[r2SCAN] rhombohedral AlInO3 (R3c), using the BiAlO3 cell parameters: mean distance to the nearest neighbour = 1.988 Å, mean distance from the In site to its 6 nearest neighbours = 2.241 Å
[PET-MAD-S 1.6 (machine-learned potential)] orthorhombic ordered InP0.8Sb0.2 (Imm2): bulk modulus = 59 GPa
[OFR2] D022 VNi3 (I4/mmm): mean Fermi velocity = 2.789 10⁵ m/s
[N12] hexagonal GaSiZr6 (P-6m2): volume = 20 Å³/atom
[HSE06] tetragonal MnSiY (P4/nmm) (remark: doubtful): formation energy = -0.6 eV/atom
[MS2] trigonal C5GeSi5Sn (P3m1), 20 GPa: density of states within about 0.4 eV of the Fermi level = 0.111 states/eV per atom
[HSE06] rhombohedral B6TaW2 (R-3m): lowest optical phonon at the zone centre (negative if imaginary) = 102.2 cm⁻¹
[PBEsol] tetragonal LaOTi (P4/nmm): magnetic moment = 0.3 μB/atom
[PBEsol] orthorhombic NiGe (Pnma), -1.5% uniaxial strain along [010] (remark: doubtful): energy relative to the unstrained cell = 0.539 meV/atom
[r2SCAN] tetragonal CaF4Pb (P4/mmm) (remark: without LO-TO splitting): highest zone-center phonon = 371 cm-1
[OFR2] cubic Ag3Pt (Pm-3m), 8 GPa: density of states within about 0.2 eV of the Fermi level = 0.282 states/eV per atom, mean Fermi velocity = 8.597 10⁵ m/s
[HSE06] hexagonal CGe (P-6m2): calculated band gap = 1.3 eV
[HISS] tetragonal Bi3O2S3 (I4/mmm), +3% uniaxial deformation along [100], cell otherwise fixed: calculated band gap = 0.9 eV
[r2SCAN] beta-B2Mo (R-3m), 10 GPa: change in volume = -2.995 %
[optB88-vdW] cubic Al2PdRu (Fm-3m) (remark: without LO-TO splitting): highest zone-center phonon = 306 cm-1
[PBEsol] orthorhombic ordered MoSi0.5Ge0.5 (Cmmm): lowest optical phonon at the zone centre (negative if imaginary) = -146.4 cm⁻¹
[r²SCAN+rVV10] monoclinic AlCsCuF6 (C2), using the CsAgAlF6 cell parameters: largest spin moment on one atom = 0.789 μB
[PET-OMAD-S (machine-learned potential)] CuGa2AsS2 (I-4m2): formation energy = -0.5 eV/atom
[PET-OMat-S (machine-learned potential)] orthorhombic AgBr4Cu2K (I222): lowest optical phonon at the zone centre (negative if imaginary) = 31.46 cm⁻¹
[r2SCAN] orthorhombic AlCo5 (Cmmm): lowest optical phonon at the zone centre (negative if imaginary) = 195.4 cm⁻¹
[r2SCAN] orthorhombic CCo2 (Pnnm), ε_[100] = +1.2%, uniaxial: lattice constant a = 4.371 Å, lattice constant b = 4.300 Å, lattice constant c = 2.843 Å, density = 8.072 g/cm³, mean distance to the nearest neighbour = 1.882 Å, shortest distance from C to its first shell of neighbours = 1.882 Å [experiment: CCo2 (Pnnm): a = 4.465 Å (powder, on the paper's own axes); unstrained CCo2 (Pnnm): density 7.76 g/cm³]
[r2SCAN] CaMg2P2O8 (R-3) (remark: doubtful): hole mass (harmonic mean over directions) = 3.354 m_e
[r2SCAN] orthorhombic GeO4Ti (Cmmm): calculated band gap = 1.7 eV
[r2SCAN] orthorhombic AlB2N3 (Imm2): transverse speed of sound in a polycrystal = 8.139 km/s, elastic Debye temperature = 1382 K
[optB88-vdW] monoclinic As2CdGe (C2): density of states within about 0.4 eV of the Fermi level = 0.265 states/eV per atom
[AM05] tetragonal As5BGa4 (I-4): hole mass (harmonic mean over directions) = 0.137 m_e
[LDA] monoclinic Br6PRb (C2/m): calculated smallest direct gap = 0.368 eV
[PBEsol] cubic ordered Ba0.5Ca0.5 (Pm-3m) (remark: without LO-TO splitting): highest zone-center phonon = 128 cm-1
[r2SCAN] Co2P2SeS (P21): highest zone-centre vibration of the computed cell = 455.4 cm⁻¹, energy of mixing from CoPSe and CoPS in the P213 structure = 14.70 meV/atom
[PBEsol+DMFT] V3Ag2 (Fmmm): largest lasting moment of a d shell in the paramagnet = 0.316 μB, largest instantaneous moment of a d shell = 1.988 μB, mass enhancement of the quasiparticles = 1.290
[BLYP] rhombohedral ordered Mg0.2Cd0.2Zn0.6Se (R3m): hole mass (harmonic mean over directions) = 0.330 m_e
[GLLB-SC] monoclinic O2Sr (C2/c), 7.5 GPa: calculated band gap = 5.8 eV